revPBE+D3(BJ) run on BiAuS2 (#156), with the lattice vectors of AuBiSe2 finished: calculated electronic band gap = 0.00 eV
r2SCAN meta-GGA run on PbSi3C4 (#215) (remark: doubtful: it includes the strain energy of another functional's geometry) finished: total energy with respect to the Amm2-ordered phase = -32.27 meV per atom
r2SCAN meta-GGA run on FeCl2 (#166), (0001) plane strained biaxially by +1.5% finished: density of states within about 0.2 eV of the Fermi energy = 0.759 states/eV per atom, Fermi velocity averaged over the Fermi surface = 1.560 10⁵ m/s, DOS spin polarization near E_F = -100 %, maximum spin magnetic moment on a single atom = 3.615 μ_B [measured: unstrained FeCl2 (hexagonal, R-3m): ordered moment 4.4 μB (for Fe, neutron diffraction)]
DFT (PBE) run on Ba2FeSnO6 (Pmmm) finished: density of states within about 0.4 eV of the Fermi energy = 0.104 states/eV per atom, DOS spin polarization near E_F = -6.67 %, maximum spin magnetic moment on a single atom = 3.370 μ_B, energy relative to the P4/mmm phase = -2.34 meV per atom
PET-OMAD-S (machine-learned potential) run on cubic TiBaO3, (001) plane strained biaxially by +1% finished: volume = 12.7 Å³ per atom [measured: unstrained TiBaO3 (Pm-3m): volume 13.61 Å³/atom (diffraction)]
r2SCAN meta-GGA run on SnSi2CGe2 (#156) (remark: doubtful: it includes the strain energy of another functional's geometry) finished: formation energy per atom = 0.26 eV atom⁻¹
DFT (PBE) run on SnSi5Ge6 (#6), uniaxial ε_[100] = +1.6%, ε_⊥ = 0 (remark: doubtful: the gap is so narrow that the bands may be crossed or inverted) finished: calculated direct gap E_g,dir = 0.174 eV
r2SCAN meta-GGA run on Ge2Sb2S2Te3 (#8), at 6 gigapascals finished: unit-cell edge length a = 12.55 angstrom, lattice parameter b = 5.725 angstrom, c-axis lattice parameter = 8.918 angstrom, mass per unit volume = 6.085 g/cm3, longest Sb bond length in the first coordination shell = 3.052 angstrom, change in cell volume = -15.88 %
PET-MAD-S 1.6 (machine-learned potential) run on WNbCAs (#51) finished: Hill-averaged shear modulus G_H = 78.06 GPa, Young's modulus E in the Hill approximation = 205.2 GPa, isotropic Poisson ratio (VRH) = 0.314, longitudinal wave velocity of the polycrystalline aggregate = 5.202 km s⁻¹, aggregate shear-wave velocity V_S = 2.708 km s⁻¹, θ_D from elastic constants = 372.7 K
DFT (PBE) run on Sn3HfO8 (#121) finished: volume = 12.0 Å³ per atom
r2SCAN meta-GGA run on La2Si2O7 (#11) finished: static dielectric constant ε_0 = 10.8
PBE+D3(BJ) run on KRbH4N2 (#6), uniaxial strain ∥ [100]: -1.5% finished: calculated direct gap E_g,dir = 2.399 eV
DFT-LDA run on NaPF6 (R-3) finished: Hill-averaged shear modulus G_H = 18.49 GPa, Young's modulus E in the Hill approximation = 48.87 GPa, single-crystal elastic constant C11 = 76.59 GPa, single-crystal elastic constant C12 = 27.59 GPa, single-crystal elastic constant C13 = 32.70 GPa
MACE-MPA-0+D3(BJ) (machine-learned potential) run on AlGa2SbAs2 (#44) (remark: without LO-TO splitting) finished: maximum zone-center phonon frequency (no LO-TO splitting) = 335 1/cm
DFT (PBEsol) run on PbGe (#186) (remark: without LO-TO splitting) finished: maximum zone-center phonon frequency (no LO-TO splitting) = 186 1/cm
SevenNet-0 (machine-learned potential) run on Ga2InYO6 (#146), (10-10) in-plane biaxial strain of +3%, no out-of-plane cell relaxation finished: strain energy per atom = 21.79 meV per atom, mean in-plane stress σ_∥ (positive = tensile) = 9.001 GPa